Within HSE12s, ScNaS2 (No. 194) is found to have a volume of 20.3 Å³ per atom.

Within rVV10, C2H3AuClN (No. 11) (at p = 1 GPa) (remark: without LO-TO splitting) is found to have a top optical phonon of 3029 cm⁻¹.

Within DFT-r2SCAN, SrCaZnP2 (Cmc21) (-2% biaxial strain in the (001) plane) is found to have a volume of 22.9 Å³ per atom.

Within mBJ, GeH4 (germane) (No. 217) is found to have a median energy of the optical transitions of 10.86 eV.

Within PET-OMat-S (machine-learned potential), Ta2MoSe4 (No. 12) is found to have a bulk modulus of 98 GPa.

Zr4NbN4 (I4/m) (on the lattice of Ti4NbN4) was studied in DFT-PBEsol, where its density of states within about 0.2 eV of the Fermi level equals 0.343 states/eV per atom, its shear modulus (Hill average) equals 204.7 GPa, its Young's modulus (Hill average) equals 541.7 GPa, its elastic constant C11 equals 874.7 GPa, its elastic constant C12 equals 366.8 GPa and its elastic constant C13 equals 238.3 GPa.

Within DFT-PBEsol, W4Ta3 (No. 139) is found to have a volume of 16.4 Å³ per atom.

Within HISS, Cr7Ge (Pm-3) (+2% biaxial strain in the (111) plane) is found to have a calculated band gap of 0.00 eV.

Ti3ScN4 (No. 194) (keeping the YTi3N4 lattice) was studied in DFT-PBEsol, where its mean distance to the nearest neighbour equals 2.152 Å and its mean distance from the Sc site to its 6 nearest neighbours equals 2.267 Å.

MnCuO2 (No. 166) was studied in DFT-r2SCAN, where its density of states within about 0.2 eV of the Fermi level equals 0.403 states/eV per atom, its mean Fermi velocity equals 2.074 10⁵ m/s, its spin polarisation near the Fermi level equals 100 % and its largest spin moment on one atom equals 3.881 μB. In the lab, MnCuO2 (triclinic low-temperature crednerite (C-1 setting), P-1) shows an ordered moment of 3.03 μB (for Mn, 4 K, neutron powder diffraction).

Be2F3I (No. 8) (uniaxial strain ∥ [010]: +1.5%) was studied in HSE06+D3, where its calculated band gap equals 6.03 eV.

Cu4BeS5 (No. 160) was studied in DFT-r2SCAN, where its volume equals 16.7 Å³ per atom.

Within HSE06+D3, GeIBr2 (C2/m) (at 3 GPa) is found to have a volume of 31.9 Å³ per atom.

Within DFT-HSE06, YTeF (No. 194) (uniaxial ε_[11-20] = +3.6%, ε⊥ = 0) is found to have a calculated band gap of 1.27 eV.

IrSiP (No. 31) (-0.75% (010) biaxial strain) was studied in DFT-r2SCAN, where its energy relative to the unstrained cell equals 2.072 meV/atom and its mean in-plane stress, positive in tension equals -2.877 GPa.

InRuTaSc (No. 99) was studied in BEEF-vdW, where its energy of formation equals -0.28 eV per atom.

Within HSE06+D3(BJ), monoclinic tetrathiafulvalene (C6H4S4) (+1% (001) biaxial strain) is found to have a calculated smallest direct gap of 2.248 eV and a hole mass (harmonic mean over directions) of 2.092 m_e.

In4NPSb2 (No. 160) (+3% biaxial strain parallel to (0001), zero out-of-plane strain) was studied in DFT (LDA), where its density of states within about 0.2 eV of the Fermi level equals 0.145 states/eV per atom, its energy relative to the unstrained cell equals 17.63 meV/atom and its mean in-plane stress, positive in tension equals 3.321 GPa.

SrHOCl (No. 12) was studied in DFT-PBEsol, where its calculated band gap equals 4.79 eV.

Al3Cu3PtCo (No. 99) (keeping the CoPtNi3Al3 lattice) was studied in DFT-r2SCAN, where its density of states within about 0.2 eV of the Fermi level equals 0.242 states/eV per atom, its spin polarisation near the Fermi level equals 8.30 %, its shear modulus (Hill average) equals 77.95 GPa, its Young's modulus (Hill average) equals 208.7 GPa, its elastic constant C11 equals 282.2 GPa and its elastic constant C12 equals 165.8 GPa.

Ga3FeSc3Ge2 (No. 189) (-1% (10-10) biaxial strain) was studied in DFT-PBEsol, where its density of states within about 0.2 eV of the Fermi level equals 0.364 states/eV per atom, its energy relative to the unstrained cell equals 2.306 meV/atom and its mean in-plane stress, positive in tension equals -2.193 GPa.

RhV4Nb (No. 216) was studied in PET-OMat-S (machine-learned potential), where its bulk modulus equals 183 GPa.

Within DFT-HSE06, Al4CuNi2 (No. 166) is found to have a calculated band gap of 0.00 eV.

AgRh3Ir2 (No. 156) (uniaxial ε_[0001] = +1.5%, ε⊥ = 0) was studied in PET-MAD-S 1.6 (machine-learned potential), where its energy relative to the unstrained cell equals 3.761 meV/atom and its uniaxial stress, positive in tension equals 5.456 GPa.

Within SCAN0, Nb2Mg3Se8 (No. 12) is found to have a calculated band gap of 2.96 eV.

Within DFT-r2SCAN, SrGaSiH (P3m1) (+2.4% biaxial strain in the (10-10) plane) is found to have a calculated band gap of 0.60 eV.

Ge7Si2C (No. 160) (at p = 3 GPa) was studied in GFN1-xTB (tight binding), where its density of states within about 0.2 eV of the Fermi level equals 0.096 states/eV per atom.

Within MACE-MPA-0+D3(BJ) (machine-learned potential), wurtzite-stannite CdCu2SiSe4 is found to have a volume of 22.2 Å³ per atom.

Bi3SbS3 (P21/m) (-2% biaxial strain in the (100) plane) was studied in DFT-PBEsol, where its energy relative to the unstrained cell equals 5.974 meV/atom and its mean in-plane stress, positive in tension equals -1.536 GPa.

ordered Zr1.5Ti1.5Pb (No. 187) was studied in DFT-HSE06, where its calculated band gap equals 0.00 eV.

Within DFT-HSE06, NiPt2Ti3 (No. 11) (remark: doubtful: it relaxed to a cell whose proportions differ from the given one's by over 8%) is found to have a calculated band gap of 0.00 eV.

Within DFT-r2SCAN, Al8Ge (No. 139) is found to have a density of states within about 0.2 eV of the Fermi level of 0.378 states/eV per atom.